Calculations on the (100) Be5 Co3 surface in Cmmm (spin polarisation off) with r2SCAN meta-GGA yield a specific surface energy of 2.95 J/m2.

With r2SCAN meta-GGA, we obtain for Cu3 Ti1 Zn1 in Pnma a bulk modulus B of 148 GPa.

Calculations on Cu18 Mg1 P18 Sr17 in P3̄m1 with HSE06 hybrid DFT yield a formation energy per atom of -0.90 eV/atom.

Calculations on Ca2Pd4Al3 in Cmce with r2SCAN+rVV10 yield a volume per atom of 17.8 A^3/atom.

Calculations on Hf1 Zr1 in P4/mmm with r2SCAN+rVV10 yield a net magnetic moment μ of 0.00 μ_B/atom.

With r2SCAN meta-GGA, we obtain for the (011̄2) Ge64 Pt1 surface in R3̄m a specific surface energy of 1.05 J/m2.

With r2SCAN+rVV10, we obtain for rhombohedral barium cerate in R3̄c a volume per atom of 17.0 A^3/atom. Experimentally, it has a volume of 17.32 Å³/atom (diffraction).

With derived from HSE06, and from the study of doping limits (r2SCAN, against HSE06's band edges), we obtain for InGaO₃ II an energy difference between the n-type and p-type doping limits of 3.68 eV.

With r2SCAN meta-GGA, we obtain for the (131) N6 Y5 Zr1 surface in C2/m a WF of 1.88 eV.

Calculations on Al1 Cu1 Ta1 in Amm2 with r2SCAN meta-GGA yield a formation energy per atom of -0.29 eV/atom.

With r2SCAN meta-GGA, we obtain for the (110) O4 Se1 Te1 surface in Ima2 a specific surface energy of 0.47 J/m2.

With r2SCAN+rVV10, we obtain for an aluminum interstitial defect (Alᵢ) in Bi1 In2 Te3 in Immm (remark: sensitive to the k-mesh) an Al binding energy (one added atom) of -1.01 eV and an insertion voltage for a single Al atom of -0.34 V.

With r2SCAN meta-GGA, we obtain for GdNi2Sn in Pmma a shear modulus of 23 GPa and a Young's modulus E of 63 GPa.

With GGA-PBEsol, we obtain for Mg2IrSn in P63/mmc a net magnetic moment μ of 0.00 μ_B/atom.

Calculations on the (101̄1) Ag3 In2 surface in P3̄m1 with r2SCAN meta-GGA yield a WF of 4.18 eV.

With learned potential, on a structure that it relaxed and DFT didn't, we obtain for the (010) Bi1 C1 Zr3 surface in Cmcm (slab: large) an adsorption energy of CO predicted by a machine-learned interatomic potential on its own optimized structure, with no DFT optimization of -3.56 eV.

With r2SCAN+rVV10, we obtain for the (101̄) arsenopyrite-type OsAsS surface a specific surface energy of 2.03 J/m2.

With r2SCAN+rVV10, we obtain for the (011) Ge2 O7 Sr3 surface in P1̄ an ionisation energy of 5.73 eV.

With r2SCAN meta-GGA, we obtain for skutterudite Sn₃Ir₂S₃ a volume per atom of 21.0 A^3/atom.

With r2SCAN+rVV10, we obtain for CaLaGe in P63/mmc a crystal density of 5.12 g/cc, a cohesion energy of 4.14 eV/atom and a density of states at the Fermi level of 0.682 per eV per atom.

With r2SCAN meta-GGA, we obtain for the (105) Rh3 Ti4 surface in I4/mmm a WF of 3.85 eV.

With r2SCAN+rVV10, we obtain for In6 Sn7 in R3̄m a formation energy per atom of 0.15 eV/atom.

With DD-RSH-CAM, as a correction to r2SCAN, we obtain for the (100) surface of In2Sn2O7 in Fd-3m (remark: a learned potential puts a cut that couldn't be used 0.48 J/m² lower; the crystal distorts in a learned potential) an electron affinity (EA) from the DD-RSH-CAM hybrid functional of 4.93 eV and an IP (DD-RSH-CAM, most stable surface) of 7.91 eV.

Calculations on a neutral vacant copper site (VCu) in Cu1 In1 S1 Se1 in I2₁2₁2₁ with r2SCAN meta-GGA yield a vacancy-induced change in total magnetic moment of 0.00 μB.